At the DFT (r2SCAN) level, Co6ZnGa5 [P-3m1] shows an E_f of -0.16 eV/atom.
According to DFT (r2SCAN), the Pd-Cu-Ag-Au compound Pd₃Cu₂₁Ag₂Au₁₀ [#12] has a bulk modulus B of 155 GPa.
At the DFT (r2SCAN) level, the yttrium niobium carbide Y₆Nb₂₁C₂₆ [#225] shows a D_calc of 7.17 g cm⁻³, an energy relative to the most stable decomposition products of 57 meV/atom, a cohesive energy of the solid of 7.33 eV/atom and a density of states at the Fermi level of 0.36 per eV per atom.
At the DFT (r2SCAN) level, the rubidium zinc manganese selenide Rb₂ZnMn₂Se₄ [#72] shows a computed band gap of 2.62 eV.
According to r²SCAN+U+rVV10, the thallium gadolinium copper oxide TlGd₂CuO₄ [#164] has a largest atomic magnetic moment of 6.85 Bohr magnetons, a saturation magnetic polarisation Js of 0.00 T and a ferromagnetic stabilization energy relative to the lowest competing magnetic order of -5 meV per magnetic atom.
At the hybrid DFT (HSE06) level, Hg₅Cd₅Te₂Se₂S₆ [#82] shows a computed lowest direct bandgap of 0.89 eV.
At the r²SCAN+rVV10 level, La22EuThCu24Bi32 [I-4] (remark: the magnetic order is undecided) shows a magnetization M of 0.09 Bohr magnetons per atom.
According to hybrid DFT (HSE06), CsIrAs₂Se₆ [#12] has a computed band gap of 1.14 eV.
At the DFT (r2SCAN) level, Fe4AlSi3 [Im-3m] shows a D_calc of 6.68 g cm⁻³, an energy relative to the most stable decomposition products of 7 meV/atom, a cohesive energy of the solid of 4.82 eV/atom and a density of states at the Fermi level of 0.26 per eV per atom.
At the DFT (r2SCAN) level, TmCrO₄Cl [#12] shows a shear modulus of 25 GPa and a Young's modulus (Y) of 70 GPa.
According to DFT (r2SCAN), the calcium copper oxide CaCu₇O₁₂ [#204] has a D_calc of 5.99 g cm⁻³, an energy relative to the most stable decomposition products of 59 meV/atom, a cohesive energy of the solid of 4.03 eV/atom and a density of states at the Fermi level of 0.41 per eV per atom.
According to DFT (r2SCAN), a (011̄)-oriented surface of Ag₁₅MgCd₈AlGe₇Se₃₂ [#1] has a surface energy of 0.32 J/m2.
At the DFT (r2SCAN) level, AgAsO3 [P6322] shows a volume per atom of 11.9 Å³/atom. Measurements on AgAsO3 (Pca21) find a volume of 13.57 Å³/atom (diffraction).
At the DFT (r2SCAN) level, the yttrium silver fluoride Y₄Ag₃F₁₈ [#217] shows a computed band gap of 0.69 eV.
At the DFT (r2SCAN) level, CsNi₁₂Be₈CdAs₄ [#47] shows a volume per atom of 13.1 Å³/atom.
At the DFT (r2SCAN) level, InTaN2 [P63/mmc] shows a computed band gap of 0.00 eV.
At the DFT (r2SCAN) level, VMnP [Pnma] shows an E_f of -0.75 eV/atom.
According to DFT (r2SCAN), a (101̄4)-oriented surface of nickel aluminum silicide Ni₄Al₃Si₅ [#160] (nonmagnetic calculation) has a surface energy of 1.62 J/m2.
At the DFT (r2SCAN) level, a (0001)-oriented surface of tungsten molybdenum carbide WMoC₂ [#187] (slab: large) shows an adsorption energy of H₂O calculated with the r²SCAN functional of -1.42 eV, an adsorption energy of NH₃ calculated with the r²SCAN functional of -1.88 eV and a r2SCAN adsorption energy difference (H₂O minus NH₃) of 0.45 eV.
At the r²SCAN+rVV10 level, the potassium silver niobium sulfide K₂AgNbS₄ [#70] shows an electron DOS mass of 4.30 m₀, a m*_DOS,h of 2.60 m₀, a minimum energy separation to the next conduction band for states near the CBM of 0.00 eV, a minimum directional electron effective mass of 1.90 m₀, an electron effective mass in the heaviest direction of 3.37 m₀ and an absolute CBM offset between spin channels of 0.00 eV.
According to DFT (r2SCAN), the barium calcium gallium oxide BaCaGa₄O₈ [#44] has a magnetization M of 0.00 Bohr magnetons per atom.
At the r²SCAN+rVV10 level, the potassium lithium oxide KLiO [#64] shows an E_f of -1.60 eV/atom.
At the r²SCAN+rVV10 level, NaBa₃Hf₃O₈F₃ [#129] (nonmagnetic calculation) shows an E_f of -3.73 eV/atom.
According to DD-r²SCANH with spin-orbit coupling, Li₇Cd₅GaGe₃O₁₆ [#1] has an excess of the smallest direct bandgap over the fundamental bandgap at the DD-r2SCANH level of 0.14 eV.